NiZrF6 (R-3m, rhombohedral), using the PdZrF6 cell parameters
functional: HSE06 hybrid DFT
largest single-site spin moment (m_max): 1.841 Bohr magnetons

spinel Ni2GeO4, at 16 GPa
functional: r2SCAN+rVV10
largest single-site spin moment (m_max): 1.660 Bohr magnetons
measured: Ni2GeO4 (spinel, Fd-3m) at ambient pressure: ordered moment 2.2 μB (for Ni, neutron diffraction)

Na3UO4 (I4/mmm, tetragonal)
functional: TPSSh
largest single-site spin moment (m_max): 1.067 Bohr magnetons

Ba2MnTeO6 (Fm-3m, cubic), +1.5% equibiaxial strain in (001)
functional: r2SCAN+rVV10
remark: not the ground state
largest single-site spin moment (m_max): 4.342 Bohr magnetons
measured: unstrained Ba2MnTeO6 (Fm-3m): ordered moment 4.34 μB (for Mn, 2.1 K, neutron powder diffraction)

Mg2NiO3 (Immm), -1% uniaxial strain along [100]
functional: OFR2
largest single-site spin moment (m_max): 1.509 Bohr magnetons
strain energy: 0.938 meV/atom
σ_uniaxial (tensile > 0): -3.108 GPa

Cs2NiF5 (P4/mmm)
functional: rMS-RPBEl
largest single-site spin moment (m_max): 0.773 Bohr magnetons

TiVPd8 (P4/m, tetragonal)
functional: DFT (PBEsol)
remark: doubtful: two programs disagree under PBEsol
largest single-site spin moment (m_max): 0.144 Bohr magnetons

CuCrO2 (Cmcm, orthorhombic), at 6 GPa
functional: DFT-LDA
largest single-site spin moment (m_max): 2.750 Bohr magnetons
measured: CuCrO2 (R-3m) at ambient pressure: ordered moment 2.8 μB (single crystal, for Cr, 5 K, neutron diffraction)

CoGe2I6 (C2/m)
functional: SCAN+rVV10
remark: doubtful: the run may have ended in a false, metastable or unconverged electronic or spin state
largest single-site spin moment (m_max): 2.375 Bohr magnetons

FeGe2 (Fmmm, orthorhombic)
functional: optB86b-vdW+SOC
largest single-site spin moment (m_max): 1.261 Bohr magnetons
maximum absolute m_orb over all atomic sites: 0.024 Bohr magnetons
measured: FeGe2 (I4/mcm): ordered moment 1 μB (for Fe, 4.2 K, approximate)

Pd3FeZn2 (P4/mmm, tetragonal)
functional: HSE06 hybrid DFT
largest single-site spin moment (m_max): 3.535 Bohr magnetons

VS2 (P6_3mc, hexagonal)
functional: HSE06+D3(BJ)
largest single-site spin moment (m_max): 1.140 Bohr magnetons

BaRuFeO6 (P312, trigonal)
functional: r2SCAN meta-GGA
largest single-site spin moment (m_max): 2.497 Bohr magnetons

Sc2CrAuC (P4/mmm, tetragonal), at 4 GPa
functional: HSE06 hybrid DFT
remark: doubtful: differences from other cells or methods may come from unequal k-meshes, smearings or other settings
largest single-site spin moment (m_max): 2.584 Bohr magnetons

Cs2MnF2Cl4 (I4/mmm, tetragonal)
functional: rMS-RPBEl
largest single-site spin moment (m_max): 2.903 Bohr magnetons

Ca4Al3CoO10 (C2, monoclinic)
functional: HSEsol
largest single-site spin moment (m_max): 1.807 Bohr magnetons

SrFe2O6 (P-31m, trigonal), using the SrRu2O6 cell parameters
functional: DFT (PBEsol)
largest single-site spin moment (m_max): 2.306 Bohr magnetons

GdVO4 (I4_1/a, tetragonal)
functional: DFT (PBEsol)
largest single-site spin moment (m_max): 6.886 Bohr magnetons

FeGa2Te4 (P-42m, tetragonal), uniaxial strain ∥ [001]: -2.4%
functional: HSE06 hybrid DFT
remark: not the ground state
largest single-site spin moment (m_max): 3.604 Bohr magnetons
strain energy: 2.086 meV/atom
σ_uniaxial (tensile > 0): -0.869 GPa

AgMn2InTe4 (I-42m, tetragonal), -0.75% equibiaxial strain in (001)
functional: mBJ
largest single-site spin moment (m_max): 4.165 Bohr magnetons

Cu2CoCrO4 (C2/m, monoclinic), +2.4% equibiaxial strain in (001)
functional: HISS
largest single-site spin moment (m_max): 2.620 Bohr magnetons
strain energy: 11.88 meV/atom
mean biaxial stress (tension positive): 7.474 GPa

Ti3RhCo2 (P4/mmm, tetragonal)
functional: PBEsol+SOC
remark: doubtful
largest single-site spin moment (m_max): 0.397 Bohr magnetons

RbCoF6 (R-3m), on the lattice of RbIrF6
functional: HSE06 hybrid DFT
largest single-site spin moment (m_max): 1.720 Bohr magnetons

SrVF6 (R-3m, rhombohedral), -1% equibiaxial strain in (11-20)
functional: HSE06 hybrid DFT
largest single-site spin moment (m_max): 0.833 Bohr magnetons
strain energy: -0.341 meV/atom
mean biaxial stress (tension positive): -0.557 GPa